We ran DFT-LDA on Y6ScAlN8 (P2/m) (uniaxial [100] strain of +1.5%) (remark: doubtful: the gap is so narrow that the bands may be crossed or inverted) and found that its calculated E_g^dir is 0.070 eV.

When rocksalt indium(III) nitride is calculated with MS2 (remark: doubtful: the gap is so narrow that the bands may be crossed or inverted), the calculated E_g^dir is 0.901 eV. Experimentally, InN (P63mc) has a band gap of 0.7 eV (300 K, direct).

We ran GW (G0W0@PBEsol) on 2H-copper(I) gallium oxide (P63/mmc) ((0001)-plane biaxial strain: +0.8%) and found that its calculated E_g^dir is 2.618 eV. When CuGaO2 (Pna21) is measured, the optical gap is 1.47 eV (at an unstated temperature, by diffuse reflectance, on a powder).

We ran PBE0@PBE on HgZn3Se4 (P3m1) (same cell size and shape as HgZn3S4) and found that its calculated E_g^dir is 2.296 eV.

We ran revPBE on YSc7N8 (P2/m) (remark: doubtful: the gap is so narrow that the bands may be crossed or inverted) and found that its calculated E_g^dir is 0.047 eV.

When AlGaAs2 (P-4m2) (+1.6% biaxial (001) strain at constant perpendicular cell length) is calculated with HSE06@PBE, the calculated E_g^dir is 1.563 eV.

We ran HSE06@PBE on Zn3Bi2S2Cl8 (C2/m) and found that its calculated E_g^dir is 3.846 eV.

When Te2P2O9 (Cc) (uniaxial [100] strain of +0.5%) is calculated with DFT (PBEsol), the calculated E_g^dir is 3.666 eV. Measurements on unstrained Te2P2O9 (Cc) find a band gap of 4.3 eV.

When Ge7Si (Pmm2) ((100)-plane biaxial strain: +1.5%) is calculated with HSE06 hybrid DFT, the calculated E_g^dir is 0.778 eV.

We ran HSE06@PBE on WMo3O8 (P-6m2) and found that its calculated E_g^dir is 2.074 eV.

We ran DFT-LDA on Pb2SnTiO6 (P4mm) (at a pressure of 12 GPa) and found that its calculated E_g^dir is 1.834 eV.

We ran DFT-LDA on MgZnF4 (Cmmm) (-1.6% uniaxial strain along [010]) and found that its calculated E_g^dir is 4.944 eV.

When cubic calcium tin oxide is calculated with HSE06@PBE, the calculated E_g^dir is 4.478 eV.

We ran HSE06 hybrid DFT on sodium niobium oxide (NaNbO3) (R3m) (+1.5% biaxial (0001) strain at constant perpendicular cell length) and found that its calculated E_g^dir is 4.971 eV. Measurements on unstrained NaNbO3 (Pbcm) find a smallest direct gap of 4.45 eV (295 K, spectroscopic ellipsometry).

When Hf2ZrS5Se (P3m1) ((0001)-plane biaxial strain: -0.75%) is calculated with r2SCAN+D3(BJ), the calculated E_g^dir is 1.355 eV.

We ran DFT (PBEsol) on wurtzite germanium carbide (P63mc) and found that its calculated E_g^dir is 2.719 eV.

We ran HSE06@PBE on InAl2N3 (Cc) ((001)-plane biaxial strain: -2.25%) and found that its calculated E_g^dir is 3.493 eV.

When a free-standing 2D crystal of NaScI4 is calculated with DFT (PBE), the calculated E_g^dir is 1.622 eV.

When Ta3VO10 (Pm) is calculated with r2SCAN meta-GGA, the calculated E_g^dir is 1.870 eV.

When Sr2ZrTiO6 (P4/mmm) is calculated with DFT (PBEsol), the calculated E_g^dir is 2.443 eV.

We ran GW (G0W0@PBE) on half-Heusler HfNiSi (+3% biaxial (001) strain at constant perpendicular cell length) and found that its calculated E_g^dir is 1.814 eV.

When SrPbHf2O6 (Amm2) (-2.4% [010] uniaxial strain, lateral dimensions fixed) is calculated with DFT (PBE), the calculated E_g^dir is 3.484 eV.

We ran r2SCAN meta-GGA on KBiO2 (R-3m) (at a pressure of 2.5 GPa) and found that its calculated E_g^dir is 2.084 eV.

When PbZnO2 (P4/nmm) (+3% biaxial (001) strain at constant perpendicular cell length) is calculated with PBE+D3(BJ), the calculated E_g^dir is 0.584 eV.